Q: What does BLYP give for beta-tridymite silica (remark: doubtful)?
A: The hole conductivity effective mass (directional harmonic mean) is 1.501 mₑ.

Q: What does MACE-MPA-0 (machine-learned potential) give for cubic Rb2LiScH6 (space group #225)?
A: The mean atomic volume is 15.1 Å^3/atom.

Task: estimate the DFT-LDA result for SrMnSeO6 (space group P312).
Answer: maximum site-projected spin moment 2.546 μB, magnetocrystalline anisotropy energy (positive for an easy axis) 0.013 meV/atom, Ku 0.165 MJ/m³ and orbital moment of the most magnetic element -0.011 μB

Q: What does GGA-PBEsol give for Mn2CoIn (space group F-43m) (-1.2% biaxial strain in the (001) plane) (remark: doubtful)?
A: The mean atomic volume is 13.2 Å^3/atom.

Q: What does M06-SX give for Rb2LiAsF6 (space group Fm-3m)?
A: The computed Eg is 6.62 eV.

Task: estimate the GGA-PBEsol result for Bi (space group I4/mmm).
Answer: mean atomic volume 30.1 Å^3/atom
In the lab, Bi (R-3m) shows a volume of 35.38 Å³/atom (diffraction).

Q: What does r2SCAN+D3(BJ) give for monoclinic Mg2PbZnTe4 (space group #6) (under uniaxial strain of +1.5% in the [100] direction, other dimensions fixed)?
A: The computed Eg is 0.95 eV.

Task: estimate the GGA-PBEsol result for trigonal SrCoGaO6 (space group #149) (at the lattice parameters of SrIrGaO6).
Answer: magnetization M 0.44 μB per atom